AsNbO4 [Cmmm] | PBEsol | density: 5.407 g/cm³ | mean distance to the nearest neighbour: 2.000 Å | lattice constant a: 6.711 Å | lattice constant b: 6.844 Å | lattice constant c: 3.100 Å | mean distance from the As site to its 6 nearest neighbours: 2.101 Å
tetragonal Ta-Mo-Co compound TaMoCo6 [P4/mmm] | PBE | density of states within about 0.2 eV of the Fermi level: 0.922 states/eV per atom | spin polarisation near the Fermi level: 9.87 % | largest spin moment on one atom: 0.247 μB
orthorhombic Cd7S3Se2Te2 [Imm2] | PBE | lattice constant a: 4.387 Å | lattice constant b: 30.80 Å | lattice constant c: 6.174 Å | density: 5.161 g/cm³ | mean distance to the nearest neighbour: 2.640 Å | shortest distance from S to its first shell of neighbours: 2.572 Å
In3GaP3As [R3m], +2% biaxial strain in the (0001) plane | PBEsol | volume: 25 Å³/atom
Cu4O2SeS [P2], -0.75% biaxial strain in the (001) plane | PBE+D3(BJ)+U | density of states within about 0.2 eV of the Fermi level: 0.398 states/eV per atom
Cu2BiSbO4 [P21/m] | HSE06 | calculated smallest direct gap: 1.517 eV
orthorhombic NbMnP (niobium manganese phosphide) [Pnma] | PBE | magnetic moment: 0.4 μB/atom
hexagonal Y2ScAlO6 (yttrium scandium aluminum oxide) [P-6m2] | PBEsol | elastic Debye temperature: 586.1 K
triclinic Bi3AsO7 [P-1], under biaxial strain of +1% in the (001) plane, other dimensions fixed | PBE | hole mass (harmonic mean over directions): 1.843 m_e | energy relative to the unstrained cell: 1.081 meV/atom | mean in-plane stress, positive in tension: 1.539 GPa
NiAs2O4 [P42/mbc] | PBE+U | formation energy: -1.6 eV/atom
hexagonal Ta-W-Co compound TaWCo6 [P-6m2] | PET-OMat-S (machine-learned potential) | elastic constant C44: 109.0 GPa | Poisson's ratio (Hill average): 0.282 | longitudinal speed of sound in a polycrystal: 5.671 km/s | transverse speed of sound in a polycrystal: 3.124 km/s | elastic Debye temperature: 455.9 K
Cd2HfSnO6 [R3] | MACE-MPA-0 (machine-learned potential) | shear modulus (Hill average): 41.70 GPa | Young's modulus (Hill average): 113.2 GPa | elastic constant C11: 212.9 GPa | elastic constant C12: 125.8 GPa | elastic constant C13: 85.69 GPa | elastic constant C33: 183.6 GPa
tetragonal ordered SnSe0.25Te0.75 [P4/mmm], -3% isotropic strain within the (001) plane | PBEsol | volume: 28 Å³/atom
AgSbBr4 [P3m1] | LDA | hole mass (harmonic mean over directions): 1.153 m_e
rock-salt ScN [Fm-3m] | TPSS | volume: 11 Å³/atom [experiment: volume 11.46 Å³/atom (diffraction)]
hexagonal ordered Ta0.5Nb0.5WS4 [P-6m2] | vdW-DF-C09 | density of states within about 0.4 eV of the Fermi level: 0.343 states/eV per atom